Simulation summary

Formula & Symmetry & Case & Functional & Remark & Result & experimental value \\
\hline
GaTaC$_{2}$ & R3m, no. 160 & (11-20) slab, film 8.6 angstroms in thickness & DFT-PBE & - & mean nearest-neighbour distance 2.005 Å; slab thickness between the outermost nuclei 6.963 Å; minimum nearest-neighbour distance 1.936 Å & - \\
ordered Zr$_{0.25}$Ti$_{0.75}$O$_{2}$ & Pm, no. 6 & vanadium dopant on a Ti site (site 1 of 3), sublattice concentration 1/6 & DFT-PBEsol & - & energy of substitution 2.39 eV & - \\
Cs4SnPb3Cl12 & Im-3m & - & MACE-MPA-0 (machine-learned potential) & - & formation energy per atom -1.63 eV atom⁻¹ & - \\
ordered Sn$_{0.75}$Ge$_{0.25}$O & P2$_{1}$, no. 4 & two-dimensional structure, 2 monolayers & PBE0@PBE & - & computed bandgap energy 3.24 eV & - \\
Ir$_{2}$Cu & I4/mcm, no. 140 & (101) slab, film 5.3 angstroms in thickness & DFT-PBE & doubtful: it includes the strain energy of another functional's geometry & surface formation energy 1.40 J/m² & - \\
W3MoSSe7 & P3m1 & neutral W vacancy (site 2 of 3), 36-atom cell, from the pure elements & r²SCAN+D3(BJ) & - & formation enthalpy 5.12 eV & - \\
ordered Mg$_{0.5}$Zn$_{0.5}$O & Pmc2$_{1}$, no. 26 & (010) slab, film 17.0 angstroms in thickness & HSE06@PBE & - & computed minimum direct band gap 3.731 eV & Mg0.5Zn0.5O (alloy, P63mc): band gap = 4.5 eV (film) \\
Tl$_{2}$VCS & P-6m2, no. 187 & (11-20) slab, film 6.9 angstroms in thickness & DFT-PBEsol & - & mean nearest-neighbour distance 2.358 Å; slab thickness between the outermost nuclei 6.545 Å; minimum nearest-neighbour distance 1.779 Å & - \\
Li3Cl2I & I4/mmm & (110) surface, 5.5 Å film & DFT (r2SCAN) & - & slab thickness between the outermost nuclei 3.530 Å & - \\
BaSnS2 & P21/c & (010) surface, 12.0 Å film & PBE+D3 & - & ionization potential (IP) 3.61 eV & - \\
Sb2SeTe2 & - & neutral Sb vacancy (next to 6 Te) in a sheet, 35-atom cell & DFT-PBEsol & doubtful & net spin magnetic moment per cell 0.920 μ_B & - \\
L10 NiFe & - & (110) slab, film 8.8 angstroms in thickness & RPBE & - & magnetic moment per atom 1.71 Bohr magnetons per atom & - \\
4H-SiC & P63mc & (10-10) surface, 8.0 Å film, hydrogen-capped & HSE06@PBE & - & conduction band minimum below the vacuum level 1.87 eV & - \\
HfPdSi & Pnma & neutral Pd vacancy, 24-atom cell, from the pure elements & PET-MAD-S 1.6 (machine-learned potential) & - & formation enthalpy 2.74 eV & - \\
Zr3Si & P42/n & - & DFT (r2SCAN) & - & unit cell dimension a 11.03 Å; cell parameter along the c axis 5.444 Å; ρ 6.058 g cm⁻³; mean nearest-neighbour distance 2.769 Å; minimum nearest-neighbour distance 2.754 Å & a = 11.01, c = 5.45 Å (Ti3P type) \\
Ge3Si5 & P1 & P substituting for Si (site 5 of 5), 1 in 20 & DFT-PBEsol & - & energy of substitution 0.20 eV & - \\
In2Al3P4As & R3m & (11-20) surface, 4.0 Å film & DFT-PBEsol & - & mean nearest-neighbour distance 2.354 Å; slab thickness between the outermost nuclei 2.634 Å; minimum nearest-neighbour distance 2.295 Å & - \\
ordered CsPbI$_{2.5}$Br$_{0.5}$ & I4/mmm, no. 139 & - & DFT (r2SCAN) & doubtful: the cell and its end members may not have kept one structure & ΔH$_{mix}$ relative to CsPbBr$_{3}$ (Pm-3m) and CsPbI$_{3}$ (Pm-3m) 2.995 meV per atom & - \\
InScGa$_{2}$Al$_{2}$N$_{6}$ & Cm, no. 8 & - & DFT-PBE & - & CBM effective mass 0.22 m_e & - \\
PbSi$_{4}$Ge$_{5}$ & I-4m2, no. 119 & - & DFT-PBE & - & density of states N(E) averaged over approximately E$_{F}$ ± 0.4 eV 0.104 states/eV per atom & - \\
Heusler LiPd2Ge & Fm-3m & neutral Ge vacancy, 32-atom cell, from the pure elements & PET-OMAD-S (machine-learned potential) & - & formation enthalpy 2.25 eV & - \\
ordered Ga$_{0.25}$Al$_{0.75}$P$_{0.25}$As$_{0.75}$ & Amm2, no. 38 & - & PBE+D4 & - & formation energy per atom -0.44 eV atom⁻¹ & - \\
Ta$_{2}$NbGe$_{6}$ & C222, no. 21 & (001) slab, film 20.4 angstroms in thickness & DFT (LDA) & - & computed bandgap energy 0.00 eV & - \\
ordered PtSSe$_{0.5}$Te$_{0.5}$ & P3m1, no. 156 & P dopant on a S site (P$_{\mathrm{S}}$) (site 2 of 2), sublattice concentration 1/8 & PBE+D3(BJ) & - & unit cell dimension a 3.751 Å; cell parameter along the c axis 9.534 Å; avg. dopant–NN distance (3 neighbors) 2.457 Å; lattice volume change on a per-atom basis -0.608 % & - \\
GeSb$_{2}$SeTe$_{3}$ & R3m, no. 160 & - & r²SCAN+rVV10 & doubtful: it includes the strain energy of another functional's geometry & formation energy per atom -0.11 eV atom⁻¹ & - \\
Sc$_{2}$AlN$_{3}$ & Immm, no. 71 & (001) slab, film 13.7 angstroms in thickness & DFT-PBEsol & - & conduction band minimum below the vacuum level 2.82 eV & - \\
HfTa4C5 & R-3m & - & DFT-PBEsol & - & unit cell dimension a 3.163 Å; cell parameter along the c axis 38.67 Å & - \\
monoclinic AlNbO4 & C2/m & (100) surface, 5.8 Å film & DFT-PBE & - & ionization potential (IP) 7.49 eV & - \\
Si$_{2}$GeN$_{4}$ & P2$_{1}$/m, no. 11 & (010) slab, film 5.9 angstroms in thickness & DFT-PBE & - & ionization potential (IP) 6.11 eV & - \\
Si$_{2}$CGe & P3m1, no. 156 & B dopant on a C site (B$_{\mathrm{C}}$) (site 2 of 2), sublattice concentration 1/8 & DFT (r2SCAN) & - & density of states N(E) averaged over approximately E$_{F}$ ± 0.4 eV 0.088 states/eV per atom & - \\
HgSnCO & R3m, no. 160 & (11-20) slab, film 7.2 angstroms in thickness & DFT-PBE & - & mean nearest-neighbour distance 2.039 Å; slab thickness between the outermost nuclei 6.560 Å; minimum nearest-neighbour distance 1.954 Å & - \\
diamond-cubic Ge & Fd-3m & (111) surface, 16.6 Å film, hydrogen-capped & HSE03 & - & computed bandgap energy 0.68 eV & - \\